First-principles data

compound & space group & method & result & measured \\
\hline
β-YAl3 & R-3m & r2SCAN & reflectance (λ = 450 nm) 64 %; reflectance (λ = 550 nm) 59 %; reflectance (λ = 633 nm) 58 %; reflectance (λ = 650 nm) 58 % & - \\
YbRh6As4 & P-6m2 & r2SCAN & ε′(633 nm) 6.4; imaginary permittivity ε″ at 633 nm 20 & - \\
Os & P63/mmc & r2SCAN & shear modulus G 280 GPa; modulus of elasticity 691 GPa; Poisson's ratio 0.23; density ρ 22.5 g/cm³; bulk modulus (K) 430 GPa; universal anisotropy index (5G_V/G_R + K_V/K_R − 6) 0.02 & shear modulus = 275.2 GPa (single crystal, Hill average of measured single-crystal constants), Young's modulus = 675.2 GPa (single crystal, Hill average of measured single-crystal constants), Poisson's ratio = 0.25 (hexagonal, 293 K), density = 22.48 g/cm³ (directly measured), bulk modulus = 373 GPa (hcp) \\
MoFe2P12 & Pbcn & r2SCAN & elastic tensor component C11 353 GPa; elastic tensor component C12 64.5 GPa; elastic tensor component C13 59.8 GPa; elastic tensor component C22 323 GPa; elastic tensor component C23 58.4 GPa; elastic tensor component C33 351 GPa & - \\
rhombohedral CrFe11Si4 & R-3m & r2SCAN & N(E_F) 0.61 per eV per atom & - \\
Sr2Ru2Ga3 & C2/m & r2SCAN & plasma energy ħω_p 3.11 eV; root-mean-square Fermi velocity 3.72 ×10⁵ m/s; bulk resistivity × electron mean free path 21.3 ×10⁻¹⁶ Ω m²; minimum plasma energy ħω_p 1.84 eV; ω_p,max 4.29 eV; resistivity scaling figure of merit ρλ for the best axis 13.5 ×10⁻¹⁶ Ω m² & - \\
orthorhombic W3MnB3 & Cmcm & r2SCAN & electric field gradient (EFG) V_zz at manganese nuclei 1.07 ×10²¹ V/m²; asymmetry parameter of the electric field gradient at Mn 0.74; Mn NQCC (absolute value) 8.53 MHz; highest nuclear quadrupole resonance frequency of manganese 2.36 MHz & - \\
rhombohedral Dy(HCO2)3 & R3m & r2SCAN & electron effective mass m_n* (density of states) 2.1 m_0; conduction band effective density of states N_c at room temperature 7.5e+19 per cm³; spacing of the two lowest CBs 0.00 eV; hole effective mass 2.1 m_0; valence band DOS mass 12 m_0; 300 K effective density of valence-band states N_V 1.1e+21 per cm³ & - \\
LaSbTe & Pnma & r2SCAN+rVV10 & average La Bader charge 1.64 e; average Sb Bader charge -0.51 e; average Te Bader charge -1.13 e & - \\
monoclinic SrFeO2Br & C2/m & r2SCAN+U shifted to the HSE06 gap & E_onset (direct absorption, α = 1/μm) 3.64 eV; calculated onset energy in excess of the band gap E_g 0.00 eV; E_onset (direct absorption, α = 10/μm) 3.87 eV; optical absorption coefficient for vertical transitions at a wavelength of 589 nm 0.00 per μm; ideal PCE at 0.5 μm absorber thickness (direct transitions only) 0.7 % & - \\
rhombohedral Ac2IrBr & R-3m & r2SCAN+rVV10 & (ρλ)_max (worst transport axis) 239 ×10⁻¹⁶ Ω m² & - \\
rhombohedral BaTa2V2O11 & R-3m & r2SCAN & average volume per atom 15.7 Å3/atom & - \\
cubic CsRe(CN)3 & Fm-3m & r2SCAN & minimum carbon–nitrogen bond distance d_min 1.18 angstrom; minimum rhenium–nitrogen bond distance d_min 2.01 angstrom; minimum rhenium–carbon bond distance d_min 2.04 angstrom; minimum cesium–carbon bond distance d_min 3.74 angstrom & - \\
orthorhombic Fr4Mg3H10 & Cmce & r2SCAN & average volume per atom 19.4 Å3/atom & - \\
orthorhombic LiYb2F7 & Cmm2 & r2SCAN & electron effective mass m_n* (density of states) 21 m_0; conduction band effective density of states N_c at room temperature 2.4e+21 per cm³; spacing of the two lowest conduction bands in the spin channel of the CBM 0.02 eV; hole effective mass 17 m_0; valence band DOS mass 13 m_0; 300 K effective density of valence-band states N_V 1.2e+21 per cm³ & - \\
monoclinic AgSO3 & P21/c & r2SCAN & calculated direct band gap 3.49 eV & - \\
monoclinic Ca2HfZrAs4 & P2/m & r2SCAN & Zr NQCC (absolute value) 8.63 MHz; highest nuclear quadrupole resonance frequency of zirconium 2.59 MHz & - \\
tetragonal Mn2Fe & I4/mmm & r2SCAN & average volume per atom 13.0 Å3/atom & - \\
rhombohedral Y3Pt4 & R-3 & r2SCAN & minimum yttrium–platinum bond distance d_min 2.84 angstrom; smallest platinum–platinum separation d_min 2.85 angstrom & - \\
orthorhombic NpNiSn & Pnma & r2SCAN & N(E_F) 0.68 per eV per atom & - \\
hexagonal Y3Mg3RhCuGa & P-6 & r2SCAN & elastic tensor component C11 98.5 GPa; elastic tensor component C12 40.7 GPa; elastic tensor component C13 61.3 GPa; elastic tensor component C33 94.7 GPa; elastic tensor component C44 45.5 GPa & - \\
triclinic FeAsO4 & P-1 & r2SCAN+U & electron effective mass at 15° from the normal to the ac plane 14 m_0; electron effective mass at 5° from the normal to the ab plane 32 m_0 & - \\
monoclinic C12H18N4Se2 & C2/c & r2SCAN+rVV10 & electron occupation of the 2p subshell per carbon atom 2.8; mean energy of the filled carbon 2p states measured from the valence band edge -6.30 eV; electron occupation of the 1s subshell per hydrogen atom 0.7; mean energy of the filled hydrogen 1s states measured from the valence band edge -6.64 eV; electron occupation of the 2p subshell per nitrogen atom 3.0; mean energy of the filled nitrogen 2p states measured from the valence band edge -6.85 eV & - \\
orthorhombic La2Ni9Al16 & Immm & r2SCAN & N(E_F) 0.31 per eV per atom & - \\